Within PET-MAD-S 1.6 (machine-learned potential), Ta₂O₅ (tantalum pentoxide) [No. 65] (pressure: 2.5 GPa) is found to have a volume of 13.6 Å³ per atom. Measurements on Ta2O5 (Pmmm) at ambient pressure find a volume of 12.73 Å³/atom (diffraction).
zinc-blende GaN [F-43m] (at 8 GPa) was studied in Tersoff (force field), where its volume equals 11.0 Å³ per atom. In experiments on GaN (P63mc) at ambient pressure, the volume is 11.52 Å³/atom (diffraction).
SnMgO2 [P4mm] was studied in r2SCAN+D3(BJ), where its volume equals 17.3 Å³ per atom.
Within PBE+U, LiFeTiO4 [Imma] is found to have a volume of 10.8 Å³ per atom.
Within DFT (PBEsol), Ti₅Al₂C₃ [No. 166] (-1.5% isotropic strain within the (0001) plane) is found to have a volume of 12.6 Å³ per atom.
Within PET-OMAD-S (machine-learned potential), HfTa₂Nb₂C₅ [No. 8] (-0.8% isotropic strain within the (001) plane) is found to have a volume of 11.1 Å³ per atom.
PdNiAgIn₂ [No. 156] was studied in DFT (PBEsol), where its volume equals 17.7 Å³ per atom.
Within DFT-LDA, LiYS2 [R-3m] is found to have a volume of 19.0 Å³ per atom.
Within CHGNet 0.3.0 (machine-learned potential), HfWO5 [Pm] (-3% biaxial strain in the (100) plane) is found to have a volume of 13.6 Å³ per atom.
Within MACE-MPA-0 (machine-learned potential), inverse perovskite La₃InN (-3% isotropic strain within the (001) plane) is found to have a volume of 25.8 Å³ per atom. As measured, unstrained La3InN (Pm-3m) has a volume of 26.96 Å³/atom (diffraction).
simple cubic germanium [No. 221] was studied in MACE-MPA-0 (machine-learned potential), where its volume equals 19.9 Å³ per atom. In the lab, Ge (Fd-3m) shows a volume of 22.64 Å³/atom (298 K, diffraction).
Mg2GeSiN4 [Pc] (+1.5% uniaxial strain along [010]) was studied in PET-OMat-S (machine-learned potential), where its volume equals 11.5 Å³ per atom.
Within rVV10, IrCo₃Si₄ [No. 146] (-1% [0001] uniaxial strain) is found to have a volume of 11.7 Å³ per atom.
MoCr3O8 [Cmmm] (at 6 GPa) was studied in SevenNet-0 (machine-learned potential), where its volume equals 10.3 Å³ per atom.
Within PET-OMat-S+D3(BJ) (machine-learned potential), Zn₂GeHfO₆ [No. 146] (-0.8% isotropic strain within the (0001) plane) is found to have a volume of 10.7 Å³ per atom.
Within PET-OMat-S (machine-learned potential), BiSbN₂Cl₂ [No. 65] (pressure: 1.5 GPa) is found to have a volume of 19.9 Å³ per atom.
Within DFT-LDA, CoNi₂Si₆ [No. 71] (-0.8% isotropic strain within the (001) plane) is found to have a volume of 12.4 Å³ per atom.
In₃AlN₄ [No. 12] (-1% [001] uniaxial strain) was studied in GFN1-xTB (tight binding), where its volume equals 13.2 Å³ per atom.
Ru₃Co [No. 25] was studied in DFT-LDA, where its volume equals 12.3 Å³ per atom.
Within EAM (force field), Ni₂Cu₅ [No. 12] (+3.6% isotropic strain within the (001) plane) is found to have a volume of 12.0 Å³ per atom.
Within MACE-MPA-0 (machine-learned potential), WVGe2Si2 [P4mm] is found to have a volume of 14.0 Å³ per atom.
Within PET-OMat-S (machine-learned potential), CaPbTi₂O₅S [No. 38] (pressure: 2.5 GPa) is found to have a volume of 14.7 Å³ per atom.
Within PET-OMAD-S (machine-learned potential), MgTlH₃ [No. 221] (+1% isotropic strain within the (110) plane) is found to have a volume of 12.7 Å³ per atom.
Within DFT (PBEsol), Co₆PdGaN₂ [No. 123] is found to have a volume of 10.2 Å³ per atom.
Within r2SCAN meta-GGA, LaNbO4 [I41/a] (at 5 GPa) is found to have a volume of 13.6 Å³ per atom. As measured, LaNbO4 (C2/c) at ambient pressure has a volume of 13.95 Å³/atom (diffraction).
Fe (iron) [No. 225] was studied in DFT-LDA, where its volume equals 9.6 Å³ per atom. Experiment gives Fe (Im-3m) a volume of 11.70 Å³/atom (8 K, diffraction).
Within DFT-LDA, MgCu2O4 [I41/a] is found to have a volume of 9.4 Å³ per atom.
Within r2SCAN meta-GGA, SnGe₁₁ [No. 156] is found to have a volume of 23.8 Å³ per atom.
Within DFT-LDA, SnSe (tin selenide) [No. 129] is found to have a volume of 26.2 Å³ per atom. In experiments on SnSe (Fm-3m), the volume is 27.27 Å³/atom (diffraction).
Within LAK, NiAs-type titanium monosulfide is found to have a volume of 15.3 Å³ per atom. In the lab, TiS (P63/mmc) shows a volume of 15.18 Å³/atom (diffraction).
L21 NbRu₂Al was studied in optB88-vdW, where its volume equals 14.8 Å³ per atom. When it is measured, the volume is 14.43 Å³/atom (diffraction).
Within PBE+D3(BJ), Hg₂Sb₂Te₅ [No. 164] is found to have a volume of 29.6 Å³ per atom.